Simulation summary

TaAgGa (P4/nmm, #129) / PBEsol / near-Fermi-level density of states (DOS, window half-width ≈ 0.2 eV): 0.531 states/eV per atom / GH: 33.09 GPa / polycrystalline Young's modulus (Hill): 91.69 GPa / stiffness matrix element C11: 169.8 GPa / stiffness matrix element C12: 132.7 GPa / stiffness matrix element C13: 106.1 GPa
Y₃Co₂Ga (P4/mmm, #123) / LDA / near-Fermi-level density of states (DOS, window half-width ≈ 0.2 eV): 0.703 states/eV per atom / largest atomic spin magnetic moment: 0.290 μB
LaMgNi2Ga2 (P-3m1) / HSE06 / near-Fermi-level density of states (DOS, window half-width ≈ 0.2 eV): 0.453 states/eV per atom / GH: 37.80 GPa / polycrystalline Young's modulus (Hill): 98.73 GPa / stiffness matrix element C11: 162.8 GPa / stiffness matrix element C12: 60.02 GPa / stiffness matrix element C13: 46.05 GPa
Sc₃S₂ (R3̄m, #166) / HSE06 / near-Fermi-level density of states (DOS, window half-width ≈ 0.2 eV): 0.575 states/eV per atom
Zn2ScPd3 (P4/mmm) / r2SCAN+SOC / near-Fermi-level density of states (DOS, window half-width ≈ 0.2 eV): 0.299 states/eV per atom
CrB-type niobium monoboride / HSE06 / near-Fermi-level density of states (DOS, window half-width ≈ 0.2 eV): 0.205 states/eV per atom / average Fermi velocity: 6.541 10⁵ m/s
Cs₂KWF₆ (Fm3̄m, #225) / r2SCAN / near-Fermi-level density of states (DOS, window half-width ≈ 0.2 eV): 1.632 states/eV per atom
RhPt2Sn (P4/mmm) / PBEsol / near-Fermi-level density of states (DOS, window half-width ≈ 0.2 eV): 0.627 states/eV per atom / average Fermi velocity: 3.067 10⁵ m/s / GH: 95.41 GPa / polycrystalline Young's modulus (Hill): 251.9 GPa / stiffness matrix element C11: 336.7 GPa / stiffness matrix element C12: 189.9 GPa
Au₂HgGeTe₄ (I4̄2m, #121) / mBEEF / near-Fermi-level density of states (DOS, window half-width ≈ 0.2 eV): 0.140 states/eV per atom
Sr₆AsN (C2/m, #12), -3% uniaxial strain along [100], other dimensions held / TASK / near-Fermi-level density of states (DOS, window half-width ≈ 0.2 eV): 0.700 states/eV per atom
ScZrRuRh (F-43m) / revTPSS / near-Fermi-level density of states (DOS, window half-width ≈ 0.2 eV): 0.340 states/eV per atom
LaFeO₃ (lanthanum iron oxide) (Imma, #74) / r2SCAN / near-Fermi-level density of states (DOS, window half-width ≈ 0.2 eV): 0.171 states/eV per atom / DOS spin polarization near EF: -21.65 % / largest atomic spin magnetic moment: 4.032 μB [experiment: LaFeO3 (Pnma): ordered moment = 3.77 μB (powder, for Fe, time-of-flight neutron diffraction)]